Calculated properties

| formula | symmetry | case | measured | method | computed band gap [eV] |
|---|---|---|---|---|---|
| TeS2 | P41212 | - | - | HSE06 | 1.83 |
| orthorhombic RbAu₂PSe₄ | I222 | (001) in-plane biaxial strain of +0.75% | - | HSE06 | 2.23 |
| tetragonal RbBaCl₃ | P4/mbm | - | - | HSE06 | 5.89 |
| orthorhombic WNb | Cmme | - | - | r²SCAN | 0.00 |
| Sc2Pt6B | Fm-3m | - | - | HSE12s | 0.00 |
| Ga2TeSe | P-3m1 | P-3m1 order with 17% unlike pairs | GaTe0.5Se0.5 (alloy, monoclinic, C2/m): band gap = 1.8 eV (nanostructure, photoluminescence) | HSE06+D3 | 0.99 |
| hexagonal LaYNi₄Ga₂ | P6̄m2 | - | - | HSE12s | 0.00 |
| tetragonal YRu₄Sn₆ | I4̄2m | - | - | AM05 | 0.00 |